compound & symmetry & system & functional & remark & volume per atom [Å³ per atom] & lab value \\
\hline
cubic Ag & No. 225 & - & DFT-r2SCAN & - & 17.3 & volume = 16.87 Å³/atom (diffraction) \\
wurtzite CdSe & P63mc & -0.5% uniaxial strain along [0001] & PBEsol+D3(BJ) & - & 27.0 & unstrained CdSe (P63mc): volume = 28.05 Å³/atom (diffraction) \\
hexagonal NbSiC2 & No. 186 & - & SevenNet-0 (machine-learned potential) & - & 12.3 & - \\
orthorhombic BaSrTi2O6 (barium strontium titanium oxide) & No. 25 & - & SevenNet-0 (machine-learned potential) & - & 12.9 & - \\
trigonal intermetallic Co2Pd & No. 164 & - & MEAM (force field) & - & 12.5 & - \\
orthorhombic AlB3N4 & No. 44 & at 1.5 GPa & GFN1-xTB (tight binding) & doubtful: it relaxed to a cell whose proportions differ from the given one's by over 8% & 10.5 & - \\
ZrTaNb2N4 & Pmm2 & -3% biaxial strain in the (001) plane & PET-MAD-S 1.6 (machine-learned potential) & - & 10.5 & - \\
monoclinic SrSO3 & No. 11 & - & SevenNet-0 (machine-learned potential) & - & 14.6 & - \\
tetragonal SnCd3Se2Te2 & No. 99 & - & rev-vdW-DF2 & - & 26.6 & - \\
trigonal CuSbTe2 & No. 156 & - & DFT-PBEsol & - & 30.4 & - \\
tetragonal In3GaTe4 (indium gallium telluride) & No. 97 & +1.5% biaxial strain in the (001) plane & vdW-DF & - & 37.5 & - \\
monoclinic Ca2BiTaO6 (calcium bismuth tantalum oxide) & No. 14 & - & DFT-PBEsol & - & 13.7 & - \\
rhombohedral LuGa2AlS6 (lutetium gallium aluminum sulfide) & No. 146 & - & DFT-PBEsol & - & 19.1 & - \\
zinc-blende ZnTe & - & - & rSCAN & - & 28.3 & volume = 28.22 Å³/atom (diffraction) \\
hexagonal Mg2ZnO3 (magnesium zinc oxide) & No. 186 & - & DFT-r2SCAN & - & 11.8 & - \\
monoclinic CuZnAsCl & No. 8 & - & PBE+D3(BJ) & - & 20.2 & - \\
cubic CsHgCl3 & No. 221 & - & PBEsol+D3 & - & 29.4 & volume = 32.20 Å³/atom (diffraction) \\
monoclinic Na2H2SbCl & No. 6 & - & DFT-PBE & - & 23.3 & - \\
HfScW2Mo2 & Imm2 & - & PET-MAD-S 1.6 (machine-learned potential) & - & 18.2 & - \\
trigonal intermetallic WMoAl10 & No. 149 & at 8 GPa & PET-OMat-S (machine-learned potential) & - & 14.7 & - \\
double perovskite Sr2CuWO6 & - & - & DFT (LDA) & - & 11.9 & volume = 12.32 Å³/atom (diffraction) \\
Hf2ZrNbO8 & Pmm2 & +2.4% biaxial strain in the (010) plane & MACE-MPA-0 (machine-learned potential) & - & 11.6 & - \\
monoclinic Pb4SSe2Te & No. 8 & - & PET-OMat-S (machine-learned potential) & - & 30.5 & - \\
orthorhombic TiSi (titanium silicide) & No. 65 & +1.5% biaxial strain in the (010) plane & RPBE & - & 15.0 & - \\